Simulation summary

Q: What does BLYP give for LiInGa₄Se₈ (P4̄2m, No. 111)?
A: The formation energy is -0.74 eV/atom.

Q: What does DFT (LDA) give for RbPbRhF₆ (F4̄3m, No. 216)?
A: The average electron effective mass is 0.79 m_0.

Q: What does TASK give for Mg₂YSbO₆ (R3, No. 146)?
A: The average electron effective mass is 0.62 m_0.

Task: estimate the DFT (LDA) result for V9O17 (P-1) (+1.5% biaxial strain in the (001) plane) (remark: doubtful: the cells may differ in a second way, such as a distortion that only some of them made, so their differences needn't come from the stated change).
Answer: DOS near E_F (about ±0.4 eV) 0.593 states/eV per atom and largest local magnetic moment (spin contribution) 1.323 Bohr magnetons

Q: What does DFT-PBEsol give for rocksalt nickel monoxide (without spin polarization)?
A: The average volume per atom is 8.6 Å³/atom.
In the lab, NiO (Fm-3m) shows a volume of 9.12 Å³/atom (diffraction).

Q: What does N12 give for AgIn3P2Te2 (P-4m2)?
A: The bulk modulus is 53 GPa.

Q: What does PET-OMat-S (machine-learned potential) give for SrNiPdSi (P-6m2)?
A: The average volume per atom is 20.0 Å³/atom.

Task: estimate the PET-MAD-S 1.6+D3(BJ) (machine-learned potential) result for carbon dioxide (R3̄c, No. 167).
Answer: average volume per atom 14.2 Å³/atom
Measurements on CO2 (Pa-3) find a volume of 14.82 Å³/atom (150 K, diffraction).

Task: estimate the DFT-PBEsol result for ReGe (P2₁3, No. 198).
Answer: formation energy 0.08 eV/atom

Task: estimate the MACE-MPA-0 (machine-learned potential) result for ordered Fe₂NiIn₀.₅Ga₀.₅ (P4̄m2, No. 115).
Answer: bulk modulus 161 GPa

Q: What does DFT (r2SCAN) give for YPd₂Sn₂ (I4/mmm, No. 139) (cell parameters taken from YPd₂Ge₂)?
A: The mean nearest-neighbour distance is 2.632 Å and the average Sn-site bond length (5 nearest neighbors) is 2.482 Å.

Task: estimate the DFT (r2SCAN) result for Ni₃Sn (P6₃/mmc, No. 194) (4 GPa).
Answer: lattice parameter along the a axis 5.213 Å, lattice parameter c 4.183 Å, crystal density 9.942 g cm⁻³, mean nearest-neighbour distance 2.525 Å, shortest Sn nearest-neighbour distance 2.607 Å and maximum first-shell Sn–neighbour separation r_max 2.614 Å
As measured, Ni3Sn (LT, Mg3Cd type, P63/mmc) at ambient pressure has a = 5.298 Å (XRD).

Task: estimate the GAM result for ScHfFeGe2 (C2/m).
Answer: average volume per atom 16.5 Å³/atom

Task: estimate the DFT (r2SCAN) result for CoB (Pnma) (+3% shear strain between [100] and [010]).
Answer: mean nearest-neighbour distance 1.948 Å, shortest Co nearest-neighbour distance 2.065 Å and maximum first-shell Co–neighbour separation r_max 2.162 Å

Task: estimate the OFR2 result for Ba₃NbFe₂S₉ (P3̄m1, No. 164).
Answer: DOS near E_F (about ±0.4 eV) 0.557 states/eV per atom, spin polarisation of the electronic states near the Fermi level -33.41 % and largest local magnetic moment (spin contribution) 3.110 Bohr magnetons

Q: What does DFT-PBEsol give for Tl₃PoF (Pm3̄m, No. 221)?
A: The bulk modulus is 33 GPa.

Q: What does hybrid DFT (HSE06) give for gamma-tungsten oxide (W₁₈O₄₉) (+0.75% equibiaxial strain in (001)) (remark: doubtful: the cell isn't fully relaxed)?
A: The average volume per atom is 13.2 Å³/atom.
In the lab, unstrained W18O49 (P2/m) shows a volume of 13.16 Å³/atom (diffraction).

Q: What does DFT (r2SCAN) give for RuNi₃Al₄ (P4/mmm, No. 123)?
A: The lowest q = 0 optical phonon frequency ν_opt (minus sign if imaginary) is 164.9 1/cm.

Task: estimate the hybrid DFT (HSE06) result for ordered Mg₀.₅Zn₀.₅O (C2/m, No. 12) (+3% equibiaxial strain in (001)).
Answer: calculated smallest direct gap 3.652 eV
In experiments on Mg0.5Zn0.5O (alloy, P63mc), the band gap is 4.5 eV (film).

Q: What does PBEsol+DMFT give for Co4AgRu5 (P4/mmm)?
A: The maximum long-time d-shell magnetic moment in the paramagnetic phase is 0.462 Bohr magnetons, the maximum equal-time d-shell moment is 1.589 Bohr magnetons and the quasiparticle mass enhancement 1/Z is 1.577.

Q: What does PBEsol+D3(BJ) give for B1 zinc(II) oxide (-1.5% [111] uniaxial strain)?
A: The average electron effective mass is 0.20 m_0.
When unstrained ZnO (phase not stated) is measured, the electron mass is 0.27 m_e (4 K).

Task: estimate the DFT-PBEsol result for P₄Te₃ (R3̄m, No. 166) (remark: doubtful: it relaxed to a cell whose proportions differ from the given one's by over 8%).
Answer: elastic stiffness c33 86.26 GPa, elastic stiffness c44 76.02 GPa, isotropic Poisson ratio (VRH) 0.241, aggregate compressional wave velocity V_P 4.652 km s⁻¹, transverse elastic wave velocity in the polycrystal 2.716 km s⁻¹ and elastic-constant Debye temperature T_D 322.4 K

Task: estimate the PET-MAD-S 1.6 (machine-learned potential) result for In₃Al₃PSb₅ (Pmm2, No. 25) (remark: doubtful: it relaxed to a cell whose proportions differ from the given one's by over 8%).
Answer: formation energy 0.05 eV/atom

Q: What does HSE06+D3 give for Zr3TiS8 (R-3m) (at 3 GPa)?
A: The lattice parameter along the a axis is 7.113 Å, the lattice parameter c is 17.11 Å, the crystal density is 3.842 g cm⁻³, the mean nearest-neighbour distance is 2.465 Å, the shortest Zr nearest-neighbour distance is 2.520 Å and the maximum first-shell Zr–neighbour separation r_max is 2.534 Å.

Task: estimate the DFT-PBEsol result for fcc molybdenum.
Answer: average volume per atom 15.5 Å³/atom
Measurements on Mo (Im-3m) find a volume of 15.58 Å³/atom (diffraction).

Task: estimate the hybrid DFT (HSE06) result for Y4C3 (I-43d) (at 1.5 GPa).
Answer: calculated smallest direct gap 1.098 eV

Q: What does DFT (r2SCAN) give for TiIrRhCd (F4̄3m, No. 216)?
A: The formation energy is -0.55 eV/atom.

Q: What does DFT (r2SCAN) give for Sc₆Co₃AsP₂ (C2, No. 5) (2.5 GPa)?
A: The DOS near E_F (about ±0.4 eV) is 0.646 states/eV per atom.

Task: estimate the MACE-MPA-0 (machine-learned potential) result for Ir₂AgRh₃Ni₂Al₈ (Amm2, No. 38).
Answer: average volume per atom 13.5 Å³/atom

Q: What does PET-MAD-S 1.6 (machine-learned potential) give for SrCaMgH₆ (P3m1, No. 156) (remark: without LO-TO splitting)?
A: The highest Γ-point phonon frequency is 1382 1/cm.

Q: What does DFT (LDA) give for R-Nb2O5 (C2/m) (+1.2% uniaxial strain along [001])?
A: The reciprocal of the direction-averaged inverse hole effective mass is 1.958 m_0, the total energy per atom referenced to zero strain is 1.466 meV atom⁻¹ and the uniaxial stress (+ tensile, − compressive) is 2.966 GPa.

Task: estimate the DFT-PBEsol result for TiZnPt₁₀P₂ (I4/mmm, No. 139).
Answer: DOS near E_F (about ±0.4 eV) 0.297 states/eV per atom